DFT results

formula & symmetry & case & functional & remark & result & observed \\
\hline
SnGeO4 & P-3m1 & +2% biaxial strain in the (0001) plane & DFT-HSE06 & - & calculated Eg 2.5 eV & - \\
orthorhombic Co2Si & - & ISPIN = 1 & DFT-PBE & - & lattice parameter a 4.870 Å; cell parameter along the b axis 3.702 Å; c 7.052 Å; crystallographic density Dx 7.625 g/cm3; mean NN distance 2.303 Å & Co2Si (C37, Pnma): density 7.28 g/cm³; Co2Si (Pnma): a = 4.906, b = 3.729, c = 7.09 Å (powder, Guinier X-ray diffraction, on the paper's own axes) \\
FePtNi2 & P-3m1 & - & EAM (force field) & without LO-TO splitting & highest Γ-point phonon frequency 307 1/cm & - \\
ordered Ga0.5Al0.5N & P3m1, #156 & - & GW (G0W0@PBE) & - & calculated Eg 4.1 eV & - \\
GaAl2N3 & P3m1, #156 & - & PBE+D3(BJ) & doubtful & directionally averaged hole effective mass (harmonic mean) 0.574 m0 & - \\
L12 Pt3In & Pm-3m & - & SevenNet-0 (machine-learned potential) & - & average volume per atom 17 Å3/atom & volume 15.86 Å³/atom (diffraction) \\
Mo3Cr3Ga2 & R32 & on the lattice of Mo3Cr3Si2 & DFT-PBEsol & - & DOS within ~0.2 eV of EF 0.590 states/eV per atom & - \\
RuCoNiSi6 & P3m1 & - & DFT-PBE & - & DOS within ~0.2 eV of EF 0.347 states/eV per atom & - \\